Computed values

Within r2SCAN+rVV10, TiN(001) on Ta-ended Ta2B(001) (CuAl2 structure) is found to have an effective work of adhesion min(W_sep, 2γ_metal) of 3.17 J m-2.
Fe3NiRh12 in P4/mmm was studied in r2SCAN+SOC, where its MAE/V equals -0.88 MJ/m³ and its anisotropy energy E_ani equals -0.29 meV per magnetic atom.
Within DFT (r2SCAN), Ti₆Nb₅Au in Immm is found to have a principal component of the electric field gradient at the gold site of -1.07 ×10²¹ V/m², an EFG asymmetry parameter η at the Au site of 0.69, an absolute value of eQV_zz/h at the gold nucleus of 14.2 MHz and a position of the highest-frequency peak in the gold NQR spectrum of 7.63 MHz.
Within r2SCAN with HSE06 band edges, manganese at the bismuth position in Ba₂LaBiO₆ in C2/m (remark: further charges may be stable) is found to have a trap level E_t − E_v (+2/+1) of 0.86 eV, a trap depth E_c − E_t (+2/+1) of 2.64 eV, a trap level E_t − E_v (+1/0) of 1.11 eV and a trap depth E_c − E_t (+1/0) of 2.39 eV.
In experiments on Ag2GeS3 (Cmc21), the band gap is 1.98 eV (optical absorption edge). Ag₂GeS₃ in Cmc2₁ was studied in GW (G0W0 from r2SCAN), where its computed energy band gap equals 1.89 eV.
Within DFT (r2SCAN), Ti₃VMn₂ in P4/mmm is found to have an E_form of -0.06 eV atom⁻¹.
Within DFT (r2SCAN), Y₂MnIr₃ in P6₃/mmc is found to have a principal component of the electric field gradient at the iridium site of -23.3 ×10²¹ V/m², an EFG asymmetry parameter η at the Ir site of 0.74, an absolute value of eQV_zz/h at the iridium nucleus of 460 MHz and a position of the highest-frequency peak in the iridium NQR spectrum of 250 MHz.
A boron interstitial in LiBO₂ in I-42d was studied in r2SCAN with HSE06 band edges (remark: further charges may be stable), where its no. of unpaired electrons for defect charge -2 equals 1.
Within r2SCAN+SOC, Sc4CoCu in P4/mmm is found to have a MAE/V of -0.058 MJ/m³ and an anisotropy energy E_ani of -0.043 meV per magnetic atom.
ScFe₂NiC in P4/mmm was studied in r2SCAN+SOC, where its MAE/V equals -0.17 MJ/m³ and its anisotropy energy E_ani equals -0.031 meV per magnetic atom.
Within r2SCAN+SOC, Zr₃Fe₃NiGe₂ in P-62m is found to have an orbital moment of Zr for c-axis magnetisation of -0.020 μB, an orbital moment of Fe for c-axis magnetisation of 0.063 μB, a zirconium orbital moment m_orb for S ∥ a of -0.018 μB and an iron orbital moment m_orb for S ∥ a of 0.067 μB.
Chlorine at the oxygen position in γ-WO₃ (4e (0.22, 0.04, 0.51), under optimal growth conditions for forming this defect) was studied in r2SCAN with HSE06 band edges (remark: further charges may be stable), where its formation energy with the Fermi level at midgap equals -0.20 eV.
Within r2SCAN+U, CrTiO₃ in P1 is found to have an rms displacement of O along the a axis at 298 K of 0.067 Å, an rms displacement of O along the b axis at 298 K of 0.066 Å and a root mean square atomic displacement (O, ∥ c, 298 K) of 0.068 Å.
CaH₂P₂O₇ in C2/c (for T = 300 K) was studied in DFT (r2SCAN), where its τ_median of heat-conducting phonons equals 8.0 ps.
the Pb(001)–BaO-terminated cubic perovskite-type BaTiO₃(001) interface was studied in r2SCAN+rVV10, where its separation between the metal and substrate slabs equals 3.53 Å.
Within DFT (r2SCAN), CePd₂Ge₂ in I4/mmm is found to have a F_vib(50 K) of 23 meV atom⁻¹, a F_vib(100 K) of 17 meV atom⁻¹, a F_vib(200 K) of -8 meV atom⁻¹, a F_vib(298 K) of -45 meV atom⁻¹, a F_vib(600 K) of -201 meV atom⁻¹ and a F_vib(1000 K) of -468 meV atom⁻¹.
Within r2SCAN+rVV10, I41md NbP(001) on I4/mmm Ba3In2O6(001) (remark: this method failed a lab check: work of separation) is found to have a work of interfacial separation of 0.49 J m-2.
Within HSE06+SOC, conduction electrons in Li₄Ba₃Sb₄ in Immm is found to have a Seebeck coefficient at 600 K and a carrier concentration of 1e+18 cm⁻³ of -5 μV/K.
Within r2SCAN with HSE06 band edges, a magnesium interstitial in calcium ferrite-type MgAl₂O₄ in Pnma (remark: further charges may be stable) is found to have a trap level E_t − E_v (+2/+1) of 5.43 eV, a trap depth E_c − E_t (+2/+1) of 1.71 eV, a trap level E_t − E_v (+1/0) of 6.11 eV and a trap depth E_c − E_t (+1/0) of 1.03 eV.
Within r2SCAN+rVV10, HgAl2Te3S in P1 is found to have a principal component of the electric field gradient at the mercury site of 16.1 ×10²¹ V/m², an EFG asymmetry parameter η at the Hg site of 0.45, an absolute value of eQV_zz/h at the mercury nucleus of 150 MHz and a position of the highest-frequency peak in the mercury NQR spectrum of 77.6 MHz.
Cu₂Al₂Se₃S in C2 was studied in DFT (r2SCAN) (remark: signs depend on the cell's orientation), where its Pockels tensor component r61 equals 0.17 pm/V.
Within DFT (r2SCAN), Ti₃Sn in Pm-3n is found to have a Curie–Weiss temperature of 385 K.
Ca₂Pt₂Si in C2/c was studied in DFT (r2SCAN), where its principal component of the electric field gradient at the platinum site equals 37.9 ×10²¹ V/m² and its EFG asymmetry parameter η at the Pt site equals 0.66.
Within r2SCAN+SOC, Mn₅Ge₃B in P6₃/mcm is found to have a MAE/V of -0.13 MJ/m³ and an anisotropy energy E_ani of -0.018 meV per magnetic atom.
Holes in RbSb2(PO4)(SO4)2 in P-1 was studied in r2SCAN+SOC, where its (PF/τ)_max (600 K) equals 11 ×10¹⁰ W/(m K² s) and its (PF/τ)_max (900 K) equals 12 ×10¹⁰ W/(m K² s).
Within r2SCAN+SOC, Mn2Co5SnB2 in P4/mbm is found to have an orbital moment of Mn for c-axis magnetisation of 0.013 μB, an orbital moment of Sn for c-axis magnetisation of 0.006 μB and a manganese orbital moment m_orb for S ∥ a of 0.014 μB.
Within r2SCAN+rVV10 and r2SCAN, SrCaZnSb₂ in Cmc2₁ is found to have a m_pol (holes) of 0.35 m_e.
Within DFT (r2SCAN), the 197Au Mössbauer spectrum of Ag₅Au in Amm2 is found to have a gold quadrupole splitting Δ of -0.57 mm/s, a principal component of the electric field gradient at the gold site of -5.41 ×10²¹ V/m² and an EFG asymmetry parameter η at the Au site of 0.10.
Aluminum at the tin position in BaSnF₆ in R-3 (defect formation energy minimized over growth conditions) was studied in r2SCAN with HSE06 band edges (remark: further charges may be stable), where its formation energy with the Fermi level at midgap equals 0.09 eV.
TiNi₂Al₃ in P4/mmm was studied in DFT (r2SCAN), where its A^U equals 0.98.
Manganese at the zinc position in BaZn₃V₂O₈(OH)₂ in R-3m (defect formation energy minimized over growth conditions) was studied in r2SCAN with HSE06 band edges (remark: further charges may be stable; By its imaginary polar vibration the perfect crystal would distort at 0 K, and these numbers are for the undistorted form), where its formation energy with the Fermi level at midgap equals -0.05 eV.
HfCoRh2 in P4/mmm was studied in r2SCAN+SOC, where its orbital moment of Hf for c-axis magnetisation equals -0.011 μB, its orbital moment of Rh for c-axis magnetisation equals 0.019 μB, its hafnium orbital moment m_orb for S ∥ a equals -0.009 μB and its rhodium orbital moment m_orb for S ∥ a equals 0.025 μB.